When tetragonal cesium superoxide is calculated with PBE0, the calculated energy gap is 3.07 eV. When SrSn2Se4 in Fdd2, orthorhombic is calculated with HSE06 (remark: it relaxed far from the starting structure), the V/N is 31.5 A^3/atom. Measurements on SrSn2Se4 (Fdd2) find a volume of 28.99 Å³/atom (293 K, diffraction). When Rb2Cu2TiS4 in P42/mcm (on the r2SCAN structure) is calculated with B3LYP, the calculated Eg^dir is 3.37 eV. We ran HLE17 on α-cadmium phosphide in P4_2/nmc, tetragonal (at the r²SCAN equilibrium geometry) and found that its calculated Eg^dir is 0.49 eV. As measured, it has a band gap of 0.55 eV (tetragonal, low (cryogenic) temperature).